Computed values

At the revPBE level, ScB₅N₆ (space group Amm2, orthorhombic) (keeping the AlB₅N₆ lattice) (remark: doubtful) shows a hole mass (harmonic mean over directions) of 1.162 m_e. At the PBE level, ordered TiSi₀.₅Ge₀.₅ (space group Pmmm, orthorhombic) shows a longest distance from Si to its first shell of neighbours of 2.922 Å. According to MACE-MPA-0 (machine-learned potential), Ga₂AlN₃ (space group P3m1, trigonal) (under biaxial strain of -1.5% in the (0001) plane) has an energy relative to the unstrained cell of 6.596 meV/atom and a mean in-plane stress, positive in tension of -6.383 GPa. According to PBEsol, ordered AlAs₀.₇₅Sb₀.₂₅ (space group Amm2, orthorhombic) has a formation energy of -0.3 eV per atom. At the MS2 level, HfTaSnS₆ (space group P3m1, trigonal) shows a density of states within about 0.2 eV of the Fermi level of 0.248 states/eV per atom. When AsSe (P21/c) is measured, the volume is 26.61 Å³/atom (diffraction). At the PBEsol level, AsSe (space group Fm-3m, cubic) shows a volume of 22 Å³ per atom. According to PBE, ordered Cd₀.₅Zn₀.₅S₀.₅Se₀.₅ (space group P3m1, trigonal) has a lattice constant a of 4.120 Å, a lattice constant c of 6.759 Å, a density of 4.827 g/cm³, a mean distance to the nearest neighbour of 2.442 Å, a shortest distance from Cd to its first shell of neighbours of 2.550 Å and a longest distance from Cd to its first shell of neighbours of 2.677 Å. At the LAK level, Li₂NbBiO₆ (space group R3, rhombohedral) (+1% uniaxial deformation along [0001]) shows a hole mass (harmonic mean over directions) of 1.948 m_e. Experiment gives PbSe0.5Te0.5 (alloy, Fm-3m) a band gap of 0.3 eV (300 K, optical gap). According to PBE0, Pb2SeTe (space group Cm) has a calculated band gap of 1.4 eV. At the MACE-MPA-0 (machine-learned potential) level, ordered Pb₂Mo₀.₅W₀.₅CrO₆ (space group I4/mmm, tetragonal) (remark: not the ground state) shows a volume of 13 Å³ per atom. According to MACE-MPA-0 (machine-learned potential), TiAu (space group Pm-3m, cubic) (keeping the TiZn lattice) has an elastic constant C11 of 210.0 GPa, an elastic constant C12 of 223.2 GPa and an elastic constant C44 of 119.2 GPa. At the MACE-MPA-0 (machine-learned potential) level, B₂NSb (space group R3m, rhombohedral) (remark: doubtful: it relaxed to a cell whose proportions differ from the given one's by over 8%) shows a formation energy of 0.5 eV per atom. At the PBEsol level, half-Heusler ScPdSb (+2.25% biaxial strain in (110), no Poisson relaxation) (remark: without LO-TO splitting) shows a highest zone-center phonon frequency of 203 cm⁻¹. According to PBE, Li4Nb3Mn3Te2O16 (space group Cm) (-1.2% uniaxial strain along [010]) (remark: not the ground state) has a net magnetic moment of 0.5 μB per atom. According to GFN1-xTB (tight binding), ordered WS₁.₅Se₀.₅ (space group P-3m1, trigonal) has a lowest optical phonon at the zone centre (negative if imaginary) of 15.33 cm⁻¹. According to PBEsol, Hf₂ZrNbN₄ (space group Cmmm, orthorhombic) (-3% uniaxial deformation along [001]) has a volume of 11 Å³ per atom.